With PBEsol, we obtain for La₂ZnCu₃ in Pmm2 (remark: without LO-TO splitting) a highest Γ-point phonon frequency of 193 1/cm.
With PET-OMAD-S (machine-learned potential), we obtain for GeSi₅C₆ in Pmm2 (remark: without LO-TO splitting) a highest Γ-point phonon frequency of 879 1/cm.
With PBEsol, we obtain for MoW₃O₁₂ in Pm (-0.8% biaxial strain in the (001) plane) (remark: without LO-TO splitting) a highest Γ-point phonon frequency of 1044 1/cm.
Calculations on GdCuMnGe₂ in I4̄m2 with SevenNet-l3i5 (machine-learned potential) (remark: without LO-TO splitting) yield a highest Γ-point phonon frequency of 218 1/cm.
With r2SCAN, we obtain for MgCdZnO₃ in P3̄m1 (remark: without LO-TO splitting) a highest Γ-point phonon frequency of 614 1/cm.
With PBEsol, we obtain for In₄AlSb₅ in R3m (remark: without LO-TO splitting) a highest Γ-point phonon frequency of 304 1/cm.
With PBEsol, we obtain for RbLi₂BiBr₃Cl₃ in P1 (remark: without LO-TO splitting) a highest Γ-point phonon frequency of 282 1/cm.
Calculations on Cu3Au-type Cu₃Pt with PET-OMAD-S (machine-learned potential) (remark: without LO-TO splitting) yield a highest Γ-point phonon frequency of 234 1/cm.
With HSE06, we obtain for anti-ReO3 tricopper nitride (+1.6% biaxial strain in the (110) plane) (remark: without LO-TO splitting) a highest Γ-point phonon frequency of 670 1/cm. In the lab, Cu3N (cubic anti-ReO3, Pm-3m) shows a highest zone-centre phonon of 629.1 cm⁻¹ (film, FTIR reflectivity and transmissivity).
Calculations on Sn₄S₇Se in R3m (at 3 GPa) with r2SCAN (remark: without LO-TO splitting) yield a highest Γ-point phonon frequency of 331 1/cm.
With SevenNet-0 (machine-learned potential), we obtain for Hf₂RhAu₃ in P4mm (+0.5% uniaxial strain along [110]) (remark: without LO-TO splitting) a highest Γ-point phonon frequency of 161 1/cm.
Calculations on CuAgGe₂N₂O₂ in Pm with MACE-MPA-0 (machine-learned potential) (remark: without LO-TO splitting) yield a highest Γ-point phonon frequency of 766 1/cm.
With PBEsol, we obtain for CaPdAuGa in R3m (remark: without LO-TO splitting) a highest Γ-point phonon frequency of 199 1/cm.
With r2SCAN, we obtain for tellurium(VI) oxide in Pnna (remark: without LO-TO splitting) a highest Γ-point phonon frequency of 839 1/cm.
Calculations on K₂BaTa₂O₇ in I4/mmm with PBEsol (remark: without LO-TO splitting) yield a highest Γ-point phonon frequency of 801 1/cm.
Calculations on Na₂WOCl₅ in I4mm with PBEsol (remark: without LO-TO splitting) yield a highest Γ-point phonon frequency of 958 1/cm.
Calculations on TiPdAu in I4mm with PET-OMAD-S (machine-learned potential) (remark: without LO-TO splitting) yield a highest Γ-point phonon frequency of 216 1/cm.
Calculations on Cs₅H₃F₂ in C2/m with PET-MAD-S 1.6 (machine-learned potential) (remark: without LO-TO splitting) yield a highest Γ-point phonon frequency of 664 1/cm.
Calculations on In₄P₃Sb in Amm2 with r2SCAN (remark: without LO-TO splitting) yield a highest Γ-point phonon frequency of 309 1/cm.
Calculations on Al₅As₃O₃ in Pmm2 with HSE06 (remark: without LO-TO splitting) yield a highest Γ-point phonon frequency of 1093 1/cm.
Calculations on RbKNaP in F-43m with MACE-MPA-0 (machine-learned potential) (remark: without LO-TO splitting) yield a highest Γ-point phonon frequency of 170 1/cm.
With r2SCAN, we obtain for disilicon dinitride oxide in Cmc2₁ (-0.5% uniaxial strain along [001]) (remark: without LO-TO splitting) a highest Γ-point phonon frequency of 1086 1/cm.
With r2SCAN, we obtain for VZr₂ in P6/mmm (remark: without LO-TO splitting) a highest Γ-point phonon frequency of 183 1/cm.
Calculations on Ba₂NF in R3̄m (at 6 GPa) with r2SCAN (remark: without LO-TO splitting) yield a highest Γ-point phonon frequency of 418 1/cm.